Formula & Symmetry & Method & Average volume per atom [Å^3/atom] & observed \\
\hline
TaPO₅ & P4/nmm & PW91 & 12.1 & TaPO5 (P21/c): volume = 14.08 Å³/atom (diffraction) \\
Co₂BaAsPO₈ & R3 & MACE-MPA-0 (machine-learned potential) & 13.4 & - \\
Cd₄CaSrSb₄ & P-3m1 & PBEsol & 28.8 & - \\
Ta3AlSi2C5 & Cm & PBEsol & 10.6 & - \\
ordered Cd₀.₅Zn₀.₅O & Cm & PBE & 14.4 & - \\
ordered Si₀.₅Ge₀.₅ & R3m & PET-OMat-S (machine-learned potential) & 21.9 & - \\
zinc-blende ZnSe & F-43m & Stillinger-Weber (force field) & 22.8 & volume = 22.55 Å³/atom (diffraction) \\
Hf3AsPS3 & P-6 & PBEsol & 19.2 & - \\